Computed values

LDA gives Sc2AgSiN4 (P-6m2) (remark: doubtful: it includes the strain energy of another functional's geometry) a ΔH_f of -1.0 eV/atom. SCAN predicts that FeNi3CuAl3 (P4mm) (remark: doubtful: it includes the strain energy of another functional's geometry) has a ΔH_f of -0.5 eV/atom. PBE gives Ti2NbTa2C5 (R3m) (+1% biaxial strain in the (10-10) plane, other dimensions held) a DOS within ~0.2 eV of E_F of 0.316 states/eV per atom, an energy relative to the unstrained structure of 4.531 meV atom⁻¹ and an average in-plane normal stress (+ tensile, − compressive) of 6.704 GPa. PET-OMat-S+D3(BJ) (machine-learned potential) predicts that BeHgZn2Te4 (C2) has an average volume per atom of 28 Å^3/atom. r2SCAN predicts that HfWN (P31m) (+2.4% biaxial strain parallel to (11-20)) has a lattice constant a of 5.375 Å, a c lattice constant of 5.089 Å, a theoretical density of 15.04 g/cm³, a mean nearest-neighbor separation of 2.133 Å, a distance from nitrogen to the closest atom in its first coordination shell of 2.057 Å and a longest center-to-vertex distance in the N coordination polyhedron of 2.275 Å. PBEsol gives CdZn3S3Se (P3m1) (+3% biaxial strain parallel to (0001)) an energy relative to the unstrained structure of 13.96 meV atom⁻¹ and an average in-plane normal stress (+ tensile, − compressive) of 3.534 GPa. PBE gives GeZrO4 (Cmmm) a theoretical density of 5.497 g/cm³, a mean nearest-neighbor separation of 1.964 Å, a lattice constant a of 6.601 Å, a length of lattice vector b of 6.751 Å, a c lattice constant of 3.089 Å and a min. NN distance for Zr of 2.074 Å. PBE predicts that Hf4Al2CN (P-3m1) (+0.5% biaxial strain parallel to (0001)) has a computed energy band gap of 0.0 eV. LDA predicts that Ba2ZrTiO6 (P4/mmm) (+1.2% uniaxial strain along [100]) has an energy relative to the unstrained structure of 1.560 meV atom⁻¹ and a tension-positive uniaxial stress of 3.296 GPa. SevenNet-0 (machine-learned potential) gives TaMnRuAl (F-43m) a polycrystalline longitudinal elastic wave velocity v_l of 5.069 km s⁻¹, a polycrystalline shear wave velocity of 2.314 km s⁻¹ and a Θ_D (elastic) of 320.6 K. r2SCAN gives MgZnSc4O8 (F-43m) (-1.2% strain applied along the [001] axis) an average volume per atom of 12 Å^3/atom. PBEsol gives K10N3Cl (P-6m2) (remark: doubtful) an average volume per atom of 36 Å^3/atom. PET-OMat-S (machine-learned potential) gives B4P2AsSb (R3m) an average volume per atom of 14 Å^3/atom. r2SCAN predicts that double perovskite Ba2InTaO6 has a theoretical density of 7.702 g/cm³, a mean nearest-neighbor separation of 2.199 Å, a lattice constant a of 8.314 Å and an average of the 8 shortest interatomic distances from the Ba site of 2.941 Å. Experiment gives it a = 8.281 Å. HSE06@PBE predicts that Sn3SiO8 (Cmmm) (+3% strain applied along the [001] axis) has a computed E_g (direct) of 2.512 eV. B3LYP gives CdZn2SeTe2 (P3m1) a computed energy band gap of 1.4 eV. PBE+D3(BJ) predicts that 4H-SnS2 (P63mc) (+1.6% biaxial strain in the (0001) plane) has a lattice strain perpendicular to the (0001) planes of -1.364 %. PET-OMAD-S (machine-learned potential) gives ScGa2AlN4 (P3m1) (P = 4 GPa) an average volume per atom of 12 Å^3/atom. PBE predicts that HfZr2C3 (P-3m1) (fixed HfTa2C3 cell) has a bulk resistivity × MFP, c direction of 28.20 10⁻¹⁶ Ω m². PBE predicts that Y3Sc4N7 (R-3m) (R-3m ordering, 14% unlike pairs) has a computed energy band gap of 0.0 eV. PBEsol gives InAuTe (P63/mmc) (remark: doubtful) a lattice constant a of 4.738 Å and a c lattice constant of 8.101 Å. PBEsol predicts that Pb2ScNbO6 (Pmm2) has an average volume per atom of 14 Å^3/atom. AM05 gives Mg2Si (Fm-3m) a Poisson's ratio from the Hill-averaged bulk and shear moduli of 0.185, a polycrystalline longitudinal elastic wave velocity v_l of 7.788 km s⁻¹, a polycrystalline shear wave velocity of 4.843 km s⁻¹ and a Θ_D (elastic) of 571.7 K. When it is measured, the Poisson's ratio is 0.18 and the Debye temperature is 450 K (300 K). LDA gives Hf2TiSe6 (P-3m1) (remark: doubtful: it includes the strain energy of another functional's geometry) a ΔH_f of -1.2 eV/atom. r2SCAN gives RuCoSi4 (P4/mmm) (remark: doubtful: it includes the strain energy of another functional's geometry) a ΔH_f of -0.3 eV/atom. r2SCAN predicts that Pb2SSe (P4/mmm) (remark: doubtful: it includes the strain energy of another functional's geometry) has a ΔH_f of -0.7 eV/atom. PET-OMAD-S (machine-learned potential) predicts that NbW3 (R-3m) has an average volume per atom of 17 Å^3/atom. LDA gives ScGe2SbTe5 (P3m1) a hole conductivity effective mass (directional harmonic mean) of 0.107 m₀. PBEsol gives Cs2CdSnBr5Cl (Amm2) (P = 6 GPa) an average volume per atom of 30 Å^3/atom. PBEsol predicts that CuAl2-type CuIn2 (I4/mcm) (remark: doubtful) has a DOS within ~0.2 eV of E_F of 0.400 states/eV per atom. PW91 gives Pd2CuAg (C2/m) a computed energy band gap of 0.0 eV. PBE gives PbAl2HfO6 (P4/mmm) a G_Hill of 117.7 GPa, a polycrystalline Young's modulus (Hill) of 293.2 GPa, a C11 of 327.4 GPa, a C12 of 151.9 GPa and a C13 of 114.7 GPa.